Q: What does HSE06+D3 give for germanium diselenide [P2_1/c, #14]?
A: The calculated band gap is 2.47 eV.
Measurements on GeSe2 (amorphous) find an optical gap of 2.1 eV (298 K).

Task: estimate the PBEsol result for SrNiRuSiGe [P-4m2, #115] (2 + 2 superlattice).
Answer: ΔH_f -0.58 eV atom⁻¹

Q: What does r2SCAN give for Ti2W4MnCo [P2_1/m, #11] (2 + 2 superlattice)?
A: The net spin moment is 0.19 μB/atom.

Q: What does EAM (force field) give for MgAu3 [Pmmn, #59]?
A: The mean atomic volume is 17.9 Å³ per atom.
In the lab, MgAu3 (Cmcm) shows a volume of 16.92 Å³/atom (diffraction).

Task: estimate the r2SCAN result for NaTmS2 [R-3m].
Answer: net spin moment 0.50 μB/atom

Q: What does PET-OMAD-S (machine-learned potential) give for LaScPd2Ga2 [P-3m1, #164]?
A: The Hill-averaged shear modulus G_H is 18.96 GPa, the Young's modulus E in the Hill approximation is 53.14 GPa, the elastic modulus C11 is 160.5 GPa, the elastic modulus C12 is 96.05 GPa, the elastic modulus C13 is 61.53 GPa and the elastic modulus C33 is 95.83 GPa.

Task: estimate the optB86b-vdW result for TaRuGe [Pnma, #62] (remark: doubtful: it includes the strain energy of another functional's geometry).
Answer: ΔH_f -0.33 eV atom⁻¹

Task: estimate the PBEsol result for NaLiSc2S4 [P3m1, #156] (3 + 3 superlattice).
Answer: direction-averaged hole mass m_h (harmonic mean) 0.493 m₀ and median optical transition energy E_med 4.894 eV

Q: What does r2SCAN give for Sr2CaMgPb2 [P21/c] (2 + 2 superlattice)?
A: The ΔH_f is -0.67 eV atom⁻¹.

Q: What does r2SCAN+rVV10 give for an ultrathin sheet of SrH2S2 (two layers, turned 180°, H over S)?
A: The E_vac − E_CBM is 1.23 eV.

Q: What does PET-OMat-S (machine-learned potential) give for CrMoCN [P-3m1, #164]?
A: The Hill-averaged shear modulus G_H is 251.0 GPa, the Young's modulus E in the Hill approximation is 611.4 GPa, the elastic modulus C11 is 616.5 GPa, the elastic modulus C12 is 191.4 GPa, the elastic modulus C13 is 201.2 GPa and the elastic modulus C33 is 866.2 GPa.

Task: estimate the SevenNet-0 (machine-learned potential) result for A15 V3Au [Pm-3n].
Answer: ΔH_f -0.04 eV atom⁻¹

Q: What does r2SCAN give for SrCuGaN [P4/nmm]?
A: The lattice parameter along the a axis is 3.781 Å, the unit-cell edge length c is 9.599 Å, the crystal density is 5.685 g cm⁻³, the mean nearest-neighbour distance is 2.186 Å and the mean shortest distance from Ga to any other atom is 1.828 Å.

Q: What does HSE06 give for CdZr3 [I4/mmm, #139]?
A: The calculated band gap is 0.00 eV.

Task: estimate the vdW-DF result for ScRh2NiB [P4/mmm, #123] (remark: doubtful: the average over energy may be far from the value at the Fermi level itself, and can even change the other way).
Answer: electronic density of states near the Fermi level (within about 0.4 eV) 0.162 states/eV per atom

Q: What does PBEsol give for LaAgO2 [P2/c]?
A: The ΔH_f is -2.24 eV atom⁻¹.

Q: What does HSE06 give for rutile titania?
A: The lowest photon energy hν with α ≥ 10 μm⁻¹ is 4.223 eV, the 589 nm extinction coefficient is 0.000 and the n at 193 nm is 2.100.
Experiment gives TiO2 (P42/mnm) a refractive index of 2.584 (rutile, at 618 nm).

Q: What does HSEsol give for NbMoB4 [P6/mmm, #191] (1 + 1 superlattice)?
A: The electronic density of states near the Fermi level (within about 0.4 eV) is 0.321 states/eV per atom.

Task: estimate the PBEsol result for SbAs5 [Cm, #8].
Answer: crystal density 6.122 g cm⁻³, mean nearest-neighbour distance 2.563 Å, lattice parameter along the a axis 13.05 Å, unit cell dimension b 3.887 Å, unit-cell edge length c 5.682 Å and lattice angle β of the conventional cell 110.9 °

Task: estimate the HSE06+BSE result for LaOH [F-43m, #216] (remark: doubtful).
Answer: binding energy of the lowest Q = 0 exciton 0.571 eV, first bright exciton energy E_X 4.448 eV and refractive index at λ = 589 nm from the Bethe–Salpeter equation 2.211

Task: estimate the PET-OMat-S (machine-learned potential) result for NiPtAuZn [P4/mmm, #123] (1 + 1 superlattice).
Answer: ΔH_f -0.23 eV atom⁻¹

Q: What does TASK give for Rb2CuAuC4 [P4/mmm] (1 + 1 superlattice) (remark: doubtful)?
A: The direction-averaged hole mass m_h (harmonic mean) is 0.844 m₀.

Q: What does rev-vdW-DF2 give for an ultrathin sheet of TaNbCSe2 (remark: doubtful)?
A: The electronic density of states near the Fermi level (within about 0.2 eV) is 0.230 states/eV per atom.

Q: What does MACE-MPA-0 (machine-learned potential) give for ZrScAl [P3m1, #156] (4 + 4 superlattice)?
A: The ΔH_f is -0.34 eV atom⁻¹.